1. delafossite PdCrO2: revPBE, Reuss's bound, as under hydrostatic pressure bulk modulus 145 GPa
2. Sr5Nb4O15 (#165): r2SCAN calculated least direct gap 3.45 eV [experiment: optical gap 4.04 eV (at an unstated temperature, from the onset of diffuse reflectance, on a powder)]
3. lanthanum sulfide (#62): r2SCAN+rVV10 cohesive energy 6.08 eV per atom [experiment: La2S3 (phase not stated): cohesive energy 6.04 eV per atom (heats of formation)]
4. half-Heusler ZrCoSb (F-43m): vdW-DF-cx bulk modulus 149 GPa [experiment: bulk modulus 135 GPa]
5. disodium octaborate (#14): vdW-DF2 volume 11 Å³ per atom [experiment: volume 10.47 Å³/atom (diffraction)]
6. gamma-copper(I) iodide (#216), after r2SCAN+rVV10 structural relaxation: r2SCAN with spin-orbit coupling, by independent particles and with the shift to HSE06's gap, at long wavelengths refractive index 2.31, birefringence 0.000 [experiment: refractive index 2.346 (marshite, at 589 nm, natural crystal)]
7. pyrite-type nickel disulfide (#205), at the r2SCAN geometry: r2SCAN with independent particles and HSE06's gap, where absorption reaches 1 per μm (remark: by direct transitions alone, 0.30 eV above the indirect gap) calculated optical gap 2.55 eV [experiment: band gap 0.27 eV]
8. rock-salt strontium sulfide (#225): PBEsol TO phonon at Γ 184 cm⁻¹ [experiment: zone-centre TO phonon 185 cm⁻¹]
9. cobalt(II) bromide (#164): HSEsol lattice constant a 3.712 Å, lattice constant c 6.410 Å [experiment: a = 3.728 Å (CdI2 type)]
10. perovskite europium manganite: r2SCAN0 volume 12 Å³ per atom [experiment: volume 11.67 Å³/atom (diffraction)]
11. monticellite (CaMgSiO4) (Pnma): r2SCAN elastic constant C33 232 GPa, elastic constant C44 63.9 GPa, elastic constant C66 52.1 GPa
12. Nb2CAs MAX phase: vdW-DF2 (remark: the same as without the splitting, since it is a metal in vdW-DF2) highest phonon at Γ with LO-TO splitting 534 cm⁻¹
13. Sc2Al (P63/mmc): LDA volume 20 Å³ per atom
14. lithium gadolinium fluoride (#88): LDA bulk modulus 93 GPa [experiment: bulk modulus 76 GPa (Birch-Murnaghan fit)]
15. C15 LaRu2: HSEsol net magnetic moment 0.2 μB per atom
16. α-cobalt (#194): rev-vdW-DF2 volume 11 Å³ per atom [experiment: volume 11.07 Å³/atom (diffraction)]
17. Cs3Bi2I6Cl3 (#164), after r2SCAN+rVV10 structural relaxation: DD-r2SCANH with spin-orbit coupling calculated least direct gap 2.72 eV [experiment: optical gap 2.07 eV]
18. alpha-magnesium orthosilicate: vdW-DF-cx calculated least direct gap 4.81 eV [experiment: band gap 8.8 eV (forsterite, 298 K, approximate value)]
19. V5Si3 (I4/mcm): r2SCAN-L volume 13 Å³ per atom [experiment: volume 13.21 Å³/atom (diffraction)]
20. rhombohedral bismuth telluride: PBE (remark: of the electrons alone, at long wavelengths) refractive index 4.91, birefringence 1.31 [experiment: refractive index 9 (at 15000 nm)]
21. Pt2Al3 (P-3m1): PBE+D3 volume 16 Å³ per atom
22. VAu2 (#63): optB88-vdW (remark: in its own antiferromagnetic order) net magnetic moment 0.0 μB per atom
23. Pb2VO2(SeO3)2Cl (#4): PBEsol volume 16 Å³ per atom [experiment: volume 15.75 Å³/atom (293 K, diffraction)]
24. CuAu-type NbIr: B3LYP formation energy -0.7 eV per atom